DFT results

RPBE run on NaAgPdH4 [I-4m2] finished: theoretical band-gap energy = 0.41 eV
DFT (LDA) run on C54 TiGe2 [Fddd], (100) surface, 5.1 Å film finished: theoretical band-gap energy = 0.00 eV [measured: bulk TiGe2 (Fddd): band gap = 0 eV (metallic, no gap)]
DFT (LDA) run on Co2 Pd1 [P-3m1, No. 164], (11-20) facet, 6.6 Å thick film finished: theoretical band-gap energy = 0.00 eV
LAK run on MgZnSi2O6 [R3] finished: theoretical band-gap energy = 5.28 eV
PBE0@PBE run on As1 Ge2 P1 [Cm, No. 8], 2D slab, 2 layers thick finished: theoretical band-gap energy = 1.90 eV
DFT (PBE) run on In2 S1 Se1 [P3m1, No. 156], 2D slab, 3 layers thick finished: theoretical band-gap energy = 0.98 eV
HSE03 run on Ge1 Sc2 Se2 Te2 [Imm2, No. 44] finished: theoretical band-gap energy = 0.89 eV
DFT (PBEsol) run on LiSc3 [Pm-3m] finished: theoretical band-gap energy = 0.00 eV
HSE06@PBE run on Ga1 In2 P3 [P3m1, No. 156], (11-20) facet, 4.1 Å thick film finished: theoretical band-gap energy = 2.48 eV
DFT (LDA) run on C1 N1 Ti2 [R-3m, No. 166], (11-20) facet, 6.0 Å thick film finished: theoretical band-gap energy = 0.00 eV
PBE+D3(BJ) run on Mg3ZnO4 [P4/mmm], (110) surface, 6.3 Å film finished: theoretical band-gap energy = 2.32 eV
DFT (PBE) run on zinc-blende gallium antimonide, (1 1 0) facet, 8.8 Å thick film finished: theoretical band-gap energy = 0.52 eV [measured: bulk GaSb (zincblende, F-43m): band gap = 0.81 eV (4 K)]